SevenNet-l3i5+D3(BJ) (machine-learned potential) predicts that Ba1 O6 Pb1 Sn1 Ti1 (P4/nmm, tetragonal) has an average volume per atom of 13 Å³/atom.

MACE-MPA-0+D3(BJ) (machine-learned potential) predicts that ordered Hf0.25Zr0.75O2 (Pmm2, orthorhombic) (-1% biaxial strain parallel to (001)) has a strain energy of 3.904 meV atom⁻¹ and a direction-averaged in-plane stress σ_ip (positive for tension) of -5.549 GPa.

HSEsol predicts that zinc-blende HgSe (F-43m, cubic) (at a pressure of 0.5 GPa) has a calculated band-gap energy of 0.0 eV. When HgSe (F-43m) at ambient pressure is measured, the band gap is 0.0 eV (zero-gap material).

PBEsol+D3 predicts that an ultrathin sheet of Cd1 I2 (remark: without LO-TO splitting) has a highest phonon wavenumber at q = 0 (without LO–TO splitting) of 163 cm⁻¹.

MACE-MPA-0 (machine-learned potential) predicts that Ca1 O3 Zr1 (Cm, monoclinic) has a ΔH_f of -3.3 eV per atom. In the lab, Ca1 O3 Zr1 (Pnma) shows a formation enthalpy of -3.6591 eV/atom (298 K).

GGA-PBEsol predicts that Mo2N (I41/amd) (+3% biaxial strain in the (001) plane) has an average volume per atom of 12 Å³/atom. When unstrained Mo2N (I41/amd) is measured, the volume is 11.76 Å³/atom (diffraction).

PBE+D3 gives Al5 N1 P4 (Imm2, orthorhombic) (uniaxial strain ∥ [010]: +0.8%) a calculated smallest direct gap of 0.538 eV.

DFT-LDA predicts that Al1 Cu2 Ti3 (Pmmn, orthorhombic) has a near-Fermi-level density of states (DOS, window half-width ≈ 0.4 eV) of 0.645 states/eV per atom.

GGA-PBE gives AlNbO4 (P-4m2) a calculated band-gap energy of 2.2 eV.

GGA-PBE gives tetragonal BaO2 (+5.4% shear deformation between [001] and [100]) an electron effective mass of 0.60 m_0.

SevenNet-0 (machine-learned potential) predicts that La1 O4 Ta1 (P-4m2, tetragonal) has a lowest zone-center optical phonon frequency (negative if imaginary) of -156.8 cm⁻¹.

GGA-PBEsol predicts that Co1 Ru7 (P4/mmm, tetragonal) (uniaxial strain ∥ [001]: -0.8%) has a lattice constant a of 5.290 Å, a lattice parameter c of 3.700 Å, a density ρ of 12.29 g/cm^3, a ⟨d_NN⟩ of 2.612 Å, a minimum first-shell coordination distance d_min of Ru of 2.596 Å and a longest Ru bond length in the first coordination shell of 2.694 Å.

HSE06@PBE predicts that CsSnCl2Br perovskite (P4/mmm, tetragonal) (under biaxial strain of +3% in the (001) plane, other dimensions fixed) has a calculated band-gap energy of 1.5 eV. Experimentally, unstrained CsSnCl2Br (alloy, Pm-3m) has a band gap of 2.42 eV (diffuse reflectance).

PBE+D3 gives Se (P3121, trigonal) (uniaxial strain ∥ [0001]: -1%) a strain energy of 0.503 meV atom⁻¹ and a stress along the uniaxial loading direction (positive for tension) of -0.641 GPa.

GGA-PBE gives Li2 P1 Pb1 Sb1 (P4mm, tetragonal) (same cell size and shape as Li2PbPAs) (remark: doubtful) a near-Fermi-level density of states (DOS, window half-width ≈ 0.2 eV) of 0.388 states/eV per atom.

GGA-PBE gives ordered AlP0.5As0.5 (P3m1, trigonal) (same cell size and shape as Ga2PAs) a bulk modulus B of 73 GPa.

PBE+U predicts that Cl6 Eu2 Sr1 (P42/mnm, tetragonal) has a ΔH_f of -2.9 eV per atom.

r²SCAN gives Ba3 F2 In2 O5 (I4/mmm, tetragonal) a ΔH_f of -2.8 eV per atom.

revPBE+D3(BJ) gives C2 Ge2 Si3 Sn1 (P3m1, trigonal) an average volume per atom of 17 Å³/atom.

GGA-PBE gives Ba2 Bi1 Nb1 O6 (P4/mmm, tetragonal) (at a pressure of 4.5 GPa) a near-Fermi-level density of states (DOS, window half-width ≈ 0.2 eV) of 0.129 states/eV per atom.

PET-MAD-S 1.6 (machine-learned potential) gives Ag1 P2 (P21/c, monoclinic) (+1% biaxial strain parallel to (001)) a strain energy of 1.084 meV atom⁻¹ and a direction-averaged in-plane stress σ_ip (positive for tension) of 0.900 GPa.

DFT-LDA predicts that C1 O6 Si2 (C2, monoclinic) (uniaxial strain ∥ [010]: +1.2%) has a hole effective mass m_h* harmonically averaged over directions of 2.671 m_0, a strain energy of 0.387 meV atom⁻¹ and a stress along the uniaxial loading direction (positive for tension) of 1.324 GPa.

r2SCAN+D3(BJ)-ATM predicts that C (Fd-3m, cubic) (-1.5% biaxial strain parallel to (001)) has a strain energy of 9.881 meV atom⁻¹ and a direction-averaged in-plane stress σ_ip (positive for tension) of -19.29 GPa.

LAK predicts that Ba3 O9 Ti2 Zr1 (P4mm, tetragonal) (remark: doubtful: it includes the strain energy of another functional's geometry) has a ΔH_f of -3.5 eV per atom.